DFT results

We ran GGA-PBEsol on Ba5P4 (space group Cmce) (+3% biaxial strain in the (001) plane) (remark: without LO-TO splitting) and found that its top zone-centre optical mode is 367 1/cm.
When Zr₃IrRhNiAl₃ (space group P6̄) is calculated with PET-OMat-S (machine-learned potential) (remark: without LO-TO splitting), the top zone-centre optical mode is 305 1/cm.
When SnSi₅ (space group P3m1) is calculated with GGA-PBEsol (remark: without LO-TO splitting), the top zone-centre optical mode is 483 1/cm.
We ran GGA-PBEsol on Ta4W2Ti3 (space group P-3m1) (remark: without LO-TO splitting) and found that its top zone-centre optical mode is 220 1/cm.
We ran GGA-PBEsol on Hf₂InN (space group R3̄m) (remark: without LO-TO splitting) and found that its top zone-centre optical mode is 541 1/cm.
We ran r²SCAN on Cd₂SSe (space group I4₁/amd) (-0.75% biaxial strain parallel to (001)) (remark: without LO-TO splitting) and found that its top zone-centre optical mode is 237 1/cm.
We ran HSE on CuAl2-type Zr₂Ni (remark: without LO-TO splitting) and found that its top zone-centre optical mode is 205 1/cm.
We ran GGA-PBEsol on In₂AlNP₂ (space group P3m1) (remark: without LO-TO splitting) and found that its top zone-centre optical mode is 673 1/cm.
When Zn₂HgSTe₂ (space group Imm2) is calculated with MACE-MPA-0 (machine-learned potential) (remark: without LO-TO splitting), the top zone-centre optical mode is 225 1/cm.
We ran PBEsol+D3 on AlSe (space group R-3m) (remark: without LO-TO splitting) and found that its top zone-centre optical mode is 464 1/cm.
We ran r2SCAN+D3(BJ) on yttrium fluorosulfide (YSF) (space group Pnma) (-3% biaxial strain in (001), no Poisson relaxation) (remark: without LO-TO splitting) and found that its top zone-centre optical mode is 489 1/cm.
We ran GGA-PBEsol on BaMn₂Sb₂ (space group I4/mmm) (+1% [100] uniaxial strain) (remark: not the ground state; without LO-TO splitting) and found that its top zone-centre optical mode is 212 1/cm.
When Li₂LaYSe₄ (space group P2/m) is calculated with r²SCAN (remark: without LO-TO splitting), the top zone-centre optical mode is 255 1/cm.
When TaZnAl₂ (space group I4̄m2) is calculated with WC (remark: without LO-TO splitting), the top zone-centre optical mode is 369 1/cm.
When Tl₂AsF₅ (space group I4mm) is calculated with PET-MAD-S 1.6 (machine-learned potential) (remark: without LO-TO splitting), the top zone-centre optical mode is 608 1/cm.
When Zn₂GeS₄ (space group I4̄2m) is calculated with PET-OMat-S (machine-learned potential) (remark: without LO-TO splitting), the top zone-centre optical mode is 373 1/cm.
When VRu (space group P4/mmm) is calculated with PET-OMat-S (machine-learned potential) (remark: without LO-TO splitting), the top zone-centre optical mode is 94 1/cm.
We ran r2SCAN+D3(BJ)-ATM on Li₃MoO₃F₃ (space group R3) (remark: without LO-TO splitting) and found that its top zone-centre optical mode is 941 1/cm.
We ran r²SCAN on MgPb₂SnSe₄ (space group C2/m) (at 3 GPa) (remark: without LO-TO splitting) and found that its top zone-centre optical mode is 212 1/cm.
We ran r²SCAN on SrCaZnAs₂ (space group Cmc2₁) (-0.8% biaxial strain parallel to (100)) (remark: without LO-TO splitting) and found that its top zone-centre optical mode is 261 1/cm.
When Ti₂Pt₂Ni₂InAl (space group P4̄m2) (ε = +1% along [001], all other strain components zero) is calculated with SevenNet-0 (machine-learned potential) (remark: without LO-TO splitting), the top zone-centre optical mode is 281 1/cm.
When tungsten (W) (space group Pm3̄n) (+0.5% [110] uniaxial strain) is calculated with GFN1-xTB (tight binding) (remark: without LO-TO splitting), the top zone-centre optical mode is 376 1/cm.
We ran r²SCAN on orthorhombic barium indate (+2% biaxial strain parallel to (001)) (remark: without LO-TO splitting) and found that its top zone-centre optical mode is 627 1/cm.
When Ag₂HgGeS₂Se₂ (space group Fmm2) is calculated with r²SCAN (remark: without LO-TO splitting), the top zone-centre optical mode is 348 1/cm.
When WMnNiAl (space group F4̄3m) (+1.5% shear, axes [001] and [110]) is calculated with HSE (remark: without LO-TO splitting), the top zone-centre optical mode is 342 1/cm.
When AuCN (P6mm) is measured, the highest zone-centre phonon is 2236 cm⁻¹ (powder, infrared spectroscopy). We ran r2SCAN+D3(BJ) on gold(I) cyanide (AuCN) (space group R3m) (remark: without LO-TO splitting) and found that its top zone-centre optical mode is 2243 1/cm.
We ran vdW-DF3-opt2 on MgZn₃Se₄ (space group P4̄3m) (remark: without LO-TO splitting) and found that its top zone-centre optical mode is 298 1/cm.
When MgCd₃O₄ (space group P4̄3m) (-0.75% [110] uniaxial strain) is calculated with HSE (remark: without LO-TO splitting), the top zone-centre optical mode is 507 1/cm.
When VNbMoP₃ (space group R3) (+1.6% biaxial strain parallel to (0001)) is calculated with HSE (remark: without LO-TO splitting), the top zone-centre optical mode is 423 1/cm.
We ran HSE on chalcopyrite zinc tin arsenide (remark: without LO-TO splitting) and found that its top zone-centre optical mode is 236 1/cm.
We ran r²SCAN on BaSr₃H₄N₄ (space group Imm2) (remark: without LO-TO splitting) and found that its top zone-centre optical mode is 3271 1/cm.
We ran rigid-ion Morse (force field) on Sr2MnO3 (space group Immm) (remark: doubtful: it relaxed to a cell whose proportions differ from the given one's by over 8%; without LO-TO splitting) and found that its top zone-centre optical mode is 574 1/cm.